{"formula": "CaBaSn2O6", "sg": "Amm2", "case": "at 8 GPa", "xc": "MACE-MPA-0 (machine-learned potential)", "volume [Å³/atom]": 13.3}
{"formula": "Na2FeVO4", "sg": "C2/m", "xc": "PBE", "volume [Å³/atom]": 10.7}
{"formula": "BiNbTe4", "sg": "Imma", "case": "-0.5% biaxial strain in the (010) plane", "xc": "PBEsol", "volume [Å³/atom]": 32.4}
{"formula": "Sr2HfSnO6", "sg": "P4/mmm", "xc": "SevenNet-0 (machine-learned potential)", "volume [Å³/atom]": 14.1}
{"formula": "HfVPtSe6", "sg": "P3m1", "case": "(11-20) in-plane biaxial strain of +2%", "xc": "PBE+D3(BJ)", "volume [Å³/atom]": 22.0}
{"formula": "Sc3In2N5", "sg": "R-3m", "xc": "PET-OMat-S+D3(BJ) (machine-learned potential)", "volume [Å³/atom]": 11.8}
{"formula": "Hf2CN", "sg": "Pmmn", "xc": "PBE", "volume [Å³/atom]": 12.2}
{"formula": "Fe2PtNi", "sg": "Cmmm", "case": "-3% biaxial strain in the (010) plane", "xc": "EAM (force field)", "volume [Å³/atom]": 11.6}
{"formula": "TaWS4", "sg": "P-3m1", "case": "(0001) in-plane biaxial strain of -2.4%", "xc": "PBE+D3(BJ)", "volume [Å³/atom]": 17.4}
{"formula": "LiIn", "sg": "Pm-3m", "xc": "PW91", "volume [Å³/atom]": 19.9, "measured": "LiIn (Fd-3m): volume 19.53 Å³/atom (diffraction)"}
{"formula": "Li2TaNbO6", "sg": "I4mm", "case": "+1.5% biaxial strain in the (001) plane", "xc": "PBEsol", "volume [Å³/atom]": 12.5}
{"formula": "PbSn4SeTe4", "sg": "I4/mmm", "case": "(001) in-plane biaxial strain of -1%", "xc": "LDA", "volume [Å³/atom]": 29.3}
{"formula": "nickeline (nickel monoarsenide)", "case": "under 5 GPa", "xc": "PBEsol", "volume [Å³/atom]": 13.5, "measured": "NiAs (P63/mmc) at ambient pressure: volume 14.07 Å³/atom (diffraction)"}
{"formula": "A15 vanadium-gallium", "sg": "Pm-3n", "xc": "PBEsol", "volume [Å³/atom]": 13.2}
{"formula": "B2 TiZn", "case": "(001) in-plane biaxial strain of +1.6%", "xc": "WC", "volume [Å³/atom]": 14.9}
{"formula": "Al2NP", "sg": "P3m1", "case": "(11-20) in-plane biaxial strain of -2%", "xc": "PET-OMAD-S (machine-learned potential)", "volume [Å³/atom]": 14.6}
{"formula": "dolomite (CaMgC2O6)", "case": "(0001) in-plane biaxial strain of -2.4%", "xc": "PET-OMAD-S (machine-learned potential)", "volume [Å³/atom]": 10.4, "measured": "unstrained CaMgC2O6 (R-3): volume 10.65 Å³/atom (diffraction)"}
{"formula": "GeSi3O8", "sg": "C2", "case": "(001) in-plane biaxial strain of +0.5%", "xc": "PBE", "volume [Å³/atom]": 15.5}
{"formula": "Hg5Se4Te", "sg": "Imm2", "xc": "PET-OMAD-S (machine-learned potential)", "volume [Å³/atom]": 29.9}
{"formula": "CsCl-type RhIn", "sg": "Pm-3m", "xc": "SevenNet-l3i5 (machine-learned potential)", "volume [Å³/atom]": 17.1, "measured": "volume 16.32 Å³/atom (diffraction)"}
{"formula": "Pd4SiGe", "sg": "P-6m2", "xc": "PBEsol", "volume [Å³/atom]": 14.2}
{"formula": "Ca2HfZrO6", "sg": "Fm-3m", "xc": "PBEsol", "volume [Å³/atom]": 13.6}
{"formula": "cubic BaSnO3", "sg": "Pm-3m", "case": "-2.4% biaxial strain in the (110) plane", "xc": "PET-OMAD-S (machine-learned potential)", "volume [Å³/atom]": 13.6, "measured": "unstrained BaSnO3 (Pm-3m): volume 13.87 Å³/atom (diffraction)"}
{"formula": "In2AlPSb2", "sg": "P3m1", "xc": "PBEsol+D3(BJ)", "volume [Å³/atom]": 28.7}
{"formula": "Ga2AlP2As", "sg": "P3m1", "case": "uniaxially strained by -1% along [1-100]", "xc": "PBE", "volume [Å³/atom]": 21.9}
{"formula": "RuGe2", "sg": "Cmce", "xc": "r2SCAN", "volume [Å³/atom]": 16.2}
{"formula": "Sr2HfTiO6", "sg": "P4/mmm", "case": "at 3 GPa", "xc": "PBE", "volume [Å³/atom]": 13.0}
{"formula": "GeSiO4", "sg": "Cmmm", "xc": "PW91+U", "volume [Å³/atom]": 8.9}
{"formula": "Na2LiSc3S6", "sg": "P2/m", "xc": "PET-MAD-S 1.6 (machine-learned potential)", "volume [Å³/atom]": 18.4}
{"formula": "BaCd2CSe", "sg": "P3m1", "case": "(0001) in-plane biaxial strain of -1%", "xc": "PBE", "volume [Å³/atom]": 24.1}
{"formula": "RuGa", "sg": "P4/mmm", "case": "under 3 GPa", "xc": "PBE", "volume [Å³/atom]": 13.7, "measured": "RuGa (Pm-3m) at ambient pressure: volume 13.64 Å³/atom (diffraction)"}
{"formula": "AuIn4", "sg": "Ccce", "case": "-1% biaxial strain in the (010) plane", "xc": "PBEsol", "volume [Å³/atom]": 23.8}